First-principles data

1. HfZrO4 [#115], +1.6% biaxial strain parallel to (110): GW (G0W0@PBE) computed energy gap 5.8 eV
2. MgZn2O3 [#36], Cmc21 atomic arrangement with 44% mixed pairs: DFT (PBE) computed energy gap 1.4 eV [measured: MgZn2O3 (alloy, P63mc): band gap 3.99 eV (film, optical transmission)]
3. MoS2, atomically thin sheet: HSE06@PBE computed energy gap 2.2 eV
4. KNaFeF4 [I4mm], +2% uniaxial strain along [001]: r2SCAN meta-GGA computed energy gap 1.2 eV
5. K2MgF4 [#139]: DFT (PBE) computed energy gap 6.4 eV
6. Li2TaSbO6 [#83]: HSE06@PBE computed energy gap 3.4 eV
7. Li3CuC2O6 [#12], at 12 gigapascals: r²SCAN0 computed energy gap 4.2 eV
8. Sr2TiSnO6 [#225], with the lattice vectors of Ba2TiSnO6: r2SCAN meta-GGA computed energy gap 3.1 eV
9. Bi5Sb3 [#160], at 1.5 gigapascals: HSE06 hybrid DFT computed energy gap 0.0 eV
10. KTaO3 [#221], -1.6% biaxial strain parallel to (001): DFT (PBE) computed energy gap 2.3 eV [measured: unstrained KTaO3 (cubic perovskite, Pm-3m): band gap 3.57 eV (electroreflectance)]
11. Zn3SSeTe [P3m1]: GW (G0W0@PBE) computed energy gap 0.8 eV
12. InAlN2 [Pna21]: HSE06@PBE computed energy gap 2.7 eV [measured: Al0.5In0.5N (alloy, wurtzite, P63mc): optical gap 2.56 eV (film, sputtered on sapphire, degenerate n-type 10^20-10^21 cm-3, Burstein-Moss shifted)]
13. tetragonal BaFe2As2 [I4/mmm], +3% biaxial strain in the (001) plane, other dimensions held: MS2 computed energy gap 0.0 eV [measured: unstrained BaFe2As2 (phase not stated): band gap 0 eV (a metal, no gap)]
14. Pb3FeN3 [#176]: SCAN computed energy gap 0.0 eV
15. rhombohedral BiAlO3 [R3c], +1.2% uniaxial strain along [0001]: HSEsol computed energy gap 4.1 eV
16. Ge4TeSe3 [#160]: DFT (PBE) computed energy gap 0.4 eV